ordered GeS0.5Se0.5 in P2_1/m, two-dimensional (2D) nanosheet, 4 monolayers by rev-vdW-DF2 => calculated minimum vertical band gap 1.159 eV; vs measured: bulk GeS0.5Se0.5 (alloy, Pnma): smallest direct gap 1.38 eV (polarised absorption and photoreflectance)
SrSO3 in P21/m, (010) surface, 10.5 Å film by HSE06@PBE => calculated minimum vertical band gap 5.452 eV
PtGeO3 in Cc, (010) surface, 17.6 Å film by RPBE => calculated minimum vertical band gap 0.473 eV
4H-SnS2 in P63mc, sheet, 4 layers by HSE06+D3(BJ) => calculated minimum vertical band gap 2.364 eV; vs measured: bulk SnS2 (P-3m1): smallest direct gap 2.88 eV (optical measurement)
strontium zirconium oxide (SrZrO2) in R3m, (11-20) surface plane, 5.5 Å thick by HSE06 => calculated minimum vertical band gap 0.298 eV
M-type TaLuO4(010) in C2/c, 5.4 Å thick by HSE06@PBE => calculated minimum vertical band gap 5.652 eV
indium antimonide (InSb), thin (110)-oriented layer, roughly 9 Å in thickness, outermost Sb sites occupied by As by PBEsol => calculated minimum vertical band gap 0.670 eV
beta-InSe, two-dimensional (2D) nanosheet, thickness 1 layer by HSE06@PBE => calculated minimum vertical band gap 2.376 eV; vs measured: bulk InSe (P63/mmc): band gap 1.28 eV
tin oxide (SnO) in Pmn2_1, two-dimensional (2D) nanosheet, 4 monolayers by r2SCAN+rVV10 => calculated minimum vertical band gap 2.302 eV; vs measured: bulk SnO (P4/nmm): smallest direct gap 2.27 eV
GeSiO4 in P-421m, (001) surface, 11.1 Å film by PBE0@PBE => calculated minimum vertical band gap 3.767 eV
magnesium phosphide (Mg3P2) in P-3m1 by PBE0@PBE => calculated minimum vertical band gap 3.227 eV; vs measured: Mg3P2 (Ia-3): band gap 1.6 eV (approximate value)
In3P2As(100) in Imm2, 6.3 Å thick by r2SCAN => calculated minimum vertical band gap 1.270 eV
tin selenide (SnSe2) in I-42d by HSE06@PBE => calculated minimum vertical band gap 2.078 eV; vs measured: SnSe2 (CdI2 type, P-3m1): smallest direct gap 1.97 eV (single crystal, 77 K, allowed direct transitions, optical absorption edge)
alpha-V2O5 by LDA => calculated minimum vertical band gap 1.882 eV; vs measured: smallest direct gap 2.3 eV (powder, diffuse reflectance)
β-Si3N4(0001), 4.4 Å thick by HSE06@PBE => calculated minimum vertical band gap 2.696 eV; vs measured: bulk Si3N4 (Fd-3m): band gap 5.05 eV
orthorhombic BaCl2(010) in Pnma, 7.0 Å thick by PBE0@PBE => calculated minimum vertical band gap 7.288 eV
geikielite (TiMgO3), (0001) surface plane, 4.7 Å thick by HSEsol => calculated minimum vertical band gap 3.820 eV; vs measured: bulk TiMgO3 (geikielite, R-3): band gap 3.7 eV
ordered Mg0.5Zn0.5I2 in P2/m, two-dimensional (2D) nanosheet, thickness 1 layer by HSE06@PBE => calculated minimum vertical band gap 3.277 eV
bismuth selenide (Bi2Se3) in Pnma, (100) surface plane, 5.8 Å thick by PBEsol => calculated minimum vertical band gap 1.179 eV; vs measured: bulk Bi2Se3 (R-3m): optical gap 0.29 eV (295 K, onset of interband absorption in infrared transmittance)
Rb2PdC2 in P-3m1 by LDA => calculated minimum vertical band gap 1.469 eV; vs measured: smallest direct gap 2.77 eV (powder, diffuse reflectance)
tungsten ruthenium oxide (WRuO4) in P-42_1m, (001) surface plane, 5.7 Å thick by r2SCAN => calculated minimum vertical band gap 0.871 eV
NbSiC2(11-20) in P6_3mc, 6.4 Å thick by PBEsol => calculated minimum vertical band gap 0.578 eV
Li4NH in I41/a, (001) surface, 9.8 Å film by WC => calculated minimum vertical band gap 1.248 eV
Ga2GeSiO7(010) in Cm, 12.2 Å thick by HSE06@PBE => calculated minimum vertical band gap 3.704 eV